Simulation summary

When FeS2 (Pa-3) is measured, the refractive index is 2.6 (at 550 nm). We ran RPBE on pyrite FeS2 (Pa-3) (remark: of the electrons alone, at long wavelengths) and found that its real part of the refractive index is 4.52 and its birefringence is 0.000.

When monoclinic perovskite BiMnO₃ (C2/c) is calculated with rev-vdW-DF2, the V/N is 12.2 Å3/atom.

In the lab, MnPtSn (F-43m) shows a net moment of 1.14 μB/atom. We ran RPBE on half-Heusler MnPtSn and found that its magnetic moment per atom is 1.27 Bohr magnetons per atom.

In the lab, Na2W2O7 (Cmce) shows a volume of 14.36 Å³/atom (diffraction). We ran r²SCAN on Na2W2O7 (Cmce) and found that its V/N is 14.3 Å3/atom.